First-principles data

compound; space group; case; theory; remark; ionization potential (IP) [eV]; experiment
ordered Cd0.2Zn0.8S0.6Te0.4; R3m; (11-20) face, 8.3 Å thin film; DFT-PBE; -; 5.53; -
BiSb; R3m; (11-20) surface, 8.9 Å film; rSCAN; -; 4.50; -
wurtzite cadmium sulfide; P63mc; (11-20) face, 6.2 Å thin film; DFT-PBEsol; -; 6.09; CdS (P63mc): ionisation energy 7.21 eV
molybdenum ditelluride; -; tungsten-on-molybdenum substitution in a sheet, 1/12 substitution; DFT (LDA); -; 5.14; -
ordered Sn0.5Si0.5O2; Cmmm; (010) face, 12.9 Å thin film; DFT (LDA); -; 7.59; -
Cd2V2O7; C2/m; (110) surface, 5.4 Å film; DFT-PBE; -; 7.28; -
gallium antimonide-I; -; (110) face, 8.6 Å thin film; DFT (LDA); -; 4.65; ionisation energy 4.91 eV ((110) face)
ordered Hf0.5Zr0.5O2; Pc; (010) face, 10.1 Å thin film; DFT-PBEsol; -; 7.10; -
PtGeSe; Pca21; (100) face, 9.0 Å thin film; DFT-PBEsol; -; 4.79; -
Ga2AlPAs2; I-4m2; (100) surface, 4.0 Å film; HSE06@PBE; -; 5.85; -
Mo3TlTe3; P63/m; (0001) face, 9.1 Å thin film; DFT-PBEsol; -; 4.54; -
Zn2PI; R3m; 2D form, 3-layer slab; HSE06+D3(BJ); doubtful; 4.46; -
Sb2SeTe2; R3m; 2D form, layer number N = 1; HSEsol; doubtful; 5.18; -
6H-ZnS; P63mc; (10-10) surface, 10.9 Å film; DFT-PBEsol; -; 5.14; ZnS (phase not stated): ionisation energy 7.5 eV
TiGe2O6; C2; (001) surface, 5.8 Å film; DFT (LDA); -; 7.58; -
In2AlAs2Sb; P3m1; (11-20) face, 4.3 Å thin film; DFT-PBEsol; -; 5.20; -